Computed values

Task: estimate the LDA result for ZrHfY4N6 [C2/m, monoclinic] (-2.4% biaxial strain in the (001) plane).
Answer: calculated bandgap energy 0.00 eV

Q: What does HSEsol give for Zn2BeTe3 [P3m1, trigonal] (at 0.5 GPa)?
A: The calculated bandgap energy is 2.62 eV.

Q: What does HSE06 give for BaMg2Sb2 [P-3m1]?
A: The calculated bandgap energy is 1.39 eV.

Q: What does HISS give for ThSi2-type yttrium disilicide (+1.5% biaxial strain in the (001) plane)?
A: The calculated bandgap energy is 0.00 eV.
In the lab, unstrained YSi2 (phase not stated) shows a band gap of 0 eV (metallic, no gap).

Q: What does HSE06 give for Al2Ag2STeSe2 [C2, monoclinic] (+1% biaxial strain in the (001) plane, other dimensions held)?
A: The calculated bandgap energy is 2.25 eV.

Task: estimate the HSE06 result for Rh3V [Pm-3m, cubic] (-1.5% uniaxial strain along [111]).
Answer: calculated bandgap energy 0.00 eV

Task: estimate the HSE06 result for AlBP2 [Pmn21, orthorhombic] (+2.25% uniaxial strain along [100]).
Answer: calculated bandgap energy 1.35 eV

Task: estimate the LDA result for Zr2N2Se [P63/mmc, hexagonal].
Answer: calculated bandgap energy 0.28 eV

Q: What does HSE06 give for Pd5AuCu2 [I4/mmm]?
A: The calculated bandgap energy is 0.00 eV.

Task: estimate the HSE03 result for thallium arsenic selenide (Tl3AsSe3) [R3m, rhombohedral].
Answer: calculated bandgap energy 1.28 eV
As measured, it has a band gap of 1.3 eV.

Task: estimate the r2SCAN+D3(BJ) result for ZrCl3Br [Pmn21, orthorhombic].
Answer: calculated bandgap energy 4.30 eV

Q: What does LDA give for GeH2 [P43212]?
A: The calculated bandgap energy is 0.68 eV.

Q: What does r2SCAN+rVV10 give for Y2RuNiZn [Imm2] (-1% biaxial strain in the (001) plane)?
A: The calculated bandgap energy is 0.00 eV.

Q: What does HSEsol give for K4IClBr2 [I-4, tetragonal] (+0.75% biaxial strain in the (001) plane)?
A: The calculated bandgap energy is 4.96 eV.

Task: estimate the optPBE-vdW result for AlAuHf [P-6m2, hexagonal].
Answer: calculated bandgap energy 0.00 eV

Task: estimate the PBEsol result for pentacopper silicide (Cu5Si) [P-62m, hexagonal] (-3% uniaxial strain along [11-20], other dimensions held).
Answer: calculated bandgap energy 0.00 eV

Task: estimate the HSE06 result for scandium niobate (ScNbO4) [I41/amd, tetragonal].
Answer: calculated bandgap energy 5.17 eV
Measurements on ScNbO4 (monoclinic wolframite-type, P2/c) find a band gap of 4.8 eV (powder, UV-vis diffuse reflectance).

Task: estimate the RS-DDH result for cubic perovskite strontium metasilicate (-0.8% uniaxial strain along [110]).
Answer: calculated bandgap energy 5.44 eV

Q: What does HSE12s give for ZnCo2ZrHf [Imm2, orthorhombic] (+1.5% uniaxial strain along [010])?
A: The calculated bandgap energy is 0.00 eV.

Q: What does PBEsol+SOC give for SnCu2GeO6 [Pmm2, orthorhombic] (remark: not the ground state)?
A: The calculated bandgap energy is 0.00 eV.

Q: What does HSE12s give for Hg2Cd2SSe2Te [Amm2, orthorhombic]?
A: The calculated bandgap energy is 0.31 eV.

Q: What does HSE06 give for MnFe2Co3 [P4/mmm]?
A: The calculated bandgap energy is 0.00 eV.

Task: estimate the r²SCAN result for CuPt-ordered InAlP2 [R3m] (at 3 GPa).
Answer: calculated bandgap energy 1.61 eV
Measurements on In0.5Al0.5P (zincblende random alloy, F-43m) find a smallest direct gap of 2.6 eV (film, low-temperature optical absorption).

Q: What does rSCAN give for ZnAgAu2 [Fm-3m, cubic] (at 16 GPa)?
A: The calculated bandgap energy is 0.00 eV.